Computed values

Compound, Space group, Case, Theory, Remark, Result, observed
Rh2Mo(001) slab, "Pnma, #62", film 4.1 angstroms in thickness, BEEF-vdW, -, "near-Fermi-level density of states (DOS, window half-width ≈ 0.2 eV) 1.084 states/eV per atom", -
A15 PdV3, -, "substitutional Ga on the Pd site, doped with 12.5% gallium", DFT (LDA), -, "near-Fermi-level density of states (DOS, window half-width ≈ 0.4 eV) 1.260 states/eV per atom", -
RhMg2Ca, "Pnma, #62", -, optPBE-vdW, -, "near-Fermi-level density of states (DOS, window half-width ≈ 0.4 eV) 0.504 states/eV per atom", -
InPt4P, "P4/mmm, #123", "neutral Pt vacancy defect, calculated in a cell of 24 atoms", MS0, -, "near-Fermi-level density of states (DOS, window half-width ≈ 0.4 eV) 0.340 states/eV per atom", -
Al2AgAu2Ca(10-10) slab, "P-3m1, #164", film 7.7 angstroms in thickness, DFT-r2SCAN, -, average nearest-neighbor distance ⟨dNN⟩ 2.626 Å; film thickness measured between the outermost atomic centers 6.158 Å; smallest interatomic separation 2.479 Å, -
La8As4PSe3, "R-3m, #166", -, r2SCAN+SOC, -, "near-Fermi-level density of states (DOS, window half-width ≈ 0.4 eV) 0.338 states/eV per atom", -
Zn2MgSe3, "I-4m2, #119", "neutral Se vacancy defect (next to 4 Zn), 30-atom host supercell, chemical potentials taken from the elemental phases", DFT-PBEsol, -, defect formation enthalpy ΔHf 3.6 eV, -
GaInZn2Sr, "Imm2, #44", -, DFT-PBEsol, -, θD from elastic constants 273.2 K, -
Ti8C3N4, "C2/m, #12", "neutral Ti vacancy defect (next to 3 C and 2 N), 30-atom host supercell, chemical potentials taken from the elemental phases", PET-OMAD-S (machine-learned potential), -, defect formation enthalpy ΔHf 5.7 eV, -
Sn3In8, "C2/m, #12", -, vdW-DF, doubtful: it includes the strain energy of another functional's geometry, formation energy 0.1 eV atom⁻¹, -
Tl2YRbCl6, "R3, #146", -, DFT-PBEsol, -, unit cell dimension a 7.727 Å; c-axis length 19.63 Å, -
Sn4IrNi3La2, "P-4m2, #115", "neutral Sn vacancy defect (site 1 of 3), calculated in a cell of 30 atoms", DFT-r2SCAN, -, average outward movement of the atoms coordinating the defect site 0.023 Å; maximum atomic displacement in the host lattice 0.073 Å, -
SrZnAsF, -, "(100) film, about 8 Å thick", AM05, -, IP 3.3 eV, -
ReNaO4(001) slab, "I41/a, #88", film 8.7 angstroms in thickness, DFT-r2SCAN, -, calculated minimum direct energy gap 3.870 eV, -
NaBS2, "R-3c, #167", -, r2SCAN0, -, calculated largest eigenvalue gap in the neighborhood of the Fermi level 4.575 eV; calculated HOMO-LUMO energy gap ΔEHL 4.575 eV, -
Sc4Y, "I4/mmm, #139", "neutral Sc vacancy defect (next to 12 Sc), calculated in a cell of 25 atoms", DFT-r2SCAN, -, average outward movement of the atoms coordinating the defect site 0.013 Å; maximum atomic displacement in the host lattice 0.126 Å, -
BaRhPdSb2, -, "(100) film, about 9 Å thick (on the ordered crystal's own axes)", DFT-PBEsol, -, unit cell dimension a 4.695 Å; cell length b 10.44 Å; average nearest-neighbor distance ⟨dNN⟩ 2.735 Å; thickness between the outermost atoms 7.309 Å, -
ZnSrSb2, "P4/nmm, #129", "neutral Sb vacancy defect (8-fold site), 32-atom host supercell, chemical potentials taken from the elemental phases", DFT-r2SCAN, doubtful, defect formation enthalpy ΔHf 1.2 eV, -
BiMnCuSe3(010) slab, "P21/m, #11", film 3.9 angstroms in thickness, PBEsol+DMFT, not the ground state, largest long-lived d-shell local moment in the paramagnetic state 4.775 μ_B; instantaneous d-shell moment (maximum over sites) 4.799 μ_B, -
Sc6O4N, "C2, #5", -, SevenNet-l3i5 (machine-learned potential), -, bulk elastic modulus 157 GPa, -
Zn3MnTe4, "P-42m, #111", "substitutional Cu on the Zn site (site 2 of 2), substitution level 1/12", PBEsol+DMFT, -, largest long-lived d-shell local moment in the paramagnetic state 4.747 μ_B; instantaneous d-shell moment (maximum over sites) 4.775 μ_B, -
rock-salt HfC, "Fm-3m, #225", "substitutional Pd on the Hf site, substitution level 1/16", DFT-r2SCAN, -, "near-Fermi-level density of states (DOS, window half-width ≈ 0.4 eV) 0.139 states/eV per atom", -
Te2Se, "R3m, #160", "sheet, 1L nanosheet", vdW-DF-C09, -, cleavage energy Ecl 0.5 J m⁻², -
WBa2O5, "Pnma, #62", "substitutional vanadium on the W site, substitution level 1/4", r2SCAN+D3(BJ)-ATM, -, calculated largest eigenvalue gap in the neighborhood of the Fermi level 2.716 eV; calculated HOMO-LUMO energy gap ΔEHL 0.000 eV, "undoped WBa2O5 (Pnma): band gap 3.9 eV (powder, UV-vis diffuse reflectance)"
CoTiGe(100) slab, "Pnma, #62", film 9.2 angstroms in thickness, DFT (LDA), doubtful: it includes the strain energy of another functional's geometry, specific surface energy 2.4 J m⁻², -
Au2YMg, "P63/mmc, #194", -, DFT-r2SCAN, -, "near-Fermi-level density of states (DOS, window half-width ≈ 0.4 eV) 0.506 states/eV per atom", -
Zr6Hf2ON, "Fm-3m, #225", -, DFT-PBEsol, -, longitudinal acoustic velocity (polycrystalline average) 5.373 km/s; transverse acoustic velocity vT in polycrystalline form 3.005 km/s; θD from elastic constants 379.0 K, -
Fr2CuF6, Fm-3m, "Zn substituting for Cu, 1 in 4", DFT-HSE06, "doubtful: the cells may differ in a second way, such as a distortion that only some of them made, so their differences needn't come from the stated change", "near-Fermi-level density of states (DOS, window half-width ≈ 0.4 eV) 0.004 states/eV per atom", -
BeZnTe2, -, "(010) film, about 8 Å thick ({11-20} on the underlying hexagonal axes)", DFT-HSE06, -, E_vac − E_CBM 2.9 eV, -
Sn2Hf3S2Se8, "P-3m1, #164", -, r2SCAN+D3(BJ), -, unit cell dimension a 3.748 Å; c-axis length 30.77 Å, -
Hf3MnN, Cmcm, -, DFT-r2SCAN, -, average volume per atom 16 Å3/atom, -
α-TeVO4(001) slab, -, film 6.0 angstroms in thickness, DFT-PBEsol, -, highest spin magnetic moment among all atomic sites 0.673 μ_B, -